Simulation summary

The (11-20) surface of In5P2As3 in R3m (8.6 Å film) was studied in rVV10 (remark: doubtful: it includes the strain energy of another functional's geometry), where its surface energy per unit area equals 0.6 J m-2.
ZnAs in Pbca was studied in HSE06@PBE, where its calculated direct band gap equals 1.192 eV.
Within revPBE, a (100)-oriented surface of Cd3SSe2 in I-4m2 (6.5 Å thick layer) (remark: doubtful: it includes the strain energy of another functional's geometry) is found to have a surface energy per unit area of 0.3 J m-2.
Within SevenNet-l3i5 (machine-learned potential), a (001)-oriented surface of C3Ta2Zr in Immm (14.5 Å thick layer) is found to have a surface energy per unit area of 3.0 J m-2.
Measurements on GaPO4 (P3121) find a volume of 12.60 Å³/atom (173 K, diffraction). Within SevenNet-0+D3(BJ) (machine-learned potential), alpha-gallium phosphate is found to have a mean atomic volume of 13 Å³ per atom.
Within PBEsol, a (001)-oriented surface of YNbO4 (yttrium niobate) in P2/c (10.5 Å thick layer) is found to have a valence band maximum below the vacuum level of 7.2 eV.
A (001)-oriented surface of Mg2O3Zn in C2/m (17.0 Å thick layer) was studied in vdW-DF-C09 (remark: doubtful: it includes the strain energy of another functional's geometry), where its surface energy per unit area equals 1.9 J m-2.
A (110)-oriented surface of Ge2SiSn in I-42d (8.3 Å thick hydrogen-passivated film) was studied in PET-OMAD-S (machine-learned potential), where its surface formation energy with respect to the bulk and H2 molecules equals 0.322 J m-2.
Within PBEsol, CdHgS4Zn2 in Pm is found to have a lattice constant a of 6.822 Å, a unit-cell parameter b of 3.946 Å, a unit-cell parameter c of 6.914 Å, a calculated density of 5.402 g/cm^3, an average nearest-neighbor distance of 2.370 Å and a conventional unit cell angle β of 109.2 degrees.
A (11-20)-oriented surface of LaNaOSe in R3m (16.0 Å thick layer) was studied in PBE, where its average nearest-neighbor distance equals 2.473 Å, its geometric slab thickness excluding atomic radii equals 15.82 Å and its smallest interatomic separation equals 2.147 Å.
BaSrZrRuO6 in Pmmm was studied in PBEsol (remark: doubtful: the cell and its end members may not have kept one structure), where its E_mix (ref. Sr2ZrRuO6 and Ba2ZrRuO6, both P4/mmm) equals 2.954 meV atom⁻¹.
Within PBEsol, an Al_Zn center in CuHf2Si4Zn in P-4m2 (1 of 4 replaced) is found to have an electronic DOS in a window of about ±0.4 eV centered on the Fermi energy of 0.187 states/eV per atom.
A Sb_Sn center (4-fold site) in CSiSn in P3m1 (1 of 8 replaced) was studied in LDA (remark: doubtful: it includes the strain energy of another functional's geometry), where its substitution energy equals 1.6 eV.
InLaPt in P-62m was studied in TPSS, where its electronic DOS in a window of about ±0.4 eV centered on the Fermi energy equals 0.665 states/eV per atom.
Within r2SCAN, an Au_Pd center in Mg2O8Pd3 in P63mc (1 of 6 replaced) is found to have a calculated widest band gap in the vicinity of the Fermi level of 0.388 eV and a calculated energy gap between occupied and unoccupied states of 0.388 eV.
Experimentally, Zr2Si (I4/mcm) has a = 6.612 Å (tetragonal). Within PBEsol, Zr2Si (dizirconium silicide) in I4/mcm is found to have a lattice constant a of 6.559 Å and a unit-cell parameter c of 5.266 Å.
Within SevenNet-l3i5 (machine-learned potential), a H_O center in CaO4Pd3 in Pm-3n (1 of 16 replaced) is found to have a substitution energy of 2.2 eV.
Within PBE, a Bi_Sn center in HfS8Sn3 in R-3m (1 of 6 replaced) is found to have a substitution energy of 0.9 eV.
Within PBE, a Fe_Ni center in Al3Cu2Ni in P2/m (1 of 4 replaced) is found to have a substitution energy of 0.5 eV.
Experimentally, HfO2 (phase not stated) has a formation enthalpy of -273.6 kcal/mol (298.15 K, combustion calorimetry). Within PBE, HfO2 (hafnium oxide) in Pbca (remark: doubtful: it includes the strain energy of another functional's geometry) is found to have a formation enthalpy of -3.6 eV atom⁻¹.
Within PBE+U, a (010)-oriented surface of Cu3In2O6Sc in C2/m (9.8 Å thick layer) is found to have a valence band maximum below the vacuum level of 4.5 eV.
Within BLYP, a V_Mg^{0} center in Ga3Mg in P63/mmc (Mg-rich environment, 24 atoms per supercell) (remark: doubtful: it includes the strain energy of another functional's geometry) is found to have an energy of formation of -0.5 eV.
Within PBE+D3, Bi2SSb6SeTe10 in Pm (remark: doubtful: it includes the strain energy of another functional's geometry) is found to have a formation enthalpy of -0.2 eV atom⁻¹.
A film, in (111) orientation, of Al3Co (≈11 Å thick, Al → Ag substitution at the outermost Al sites) was studied in PBE, where its E_vac − EF equals 4.7 eV.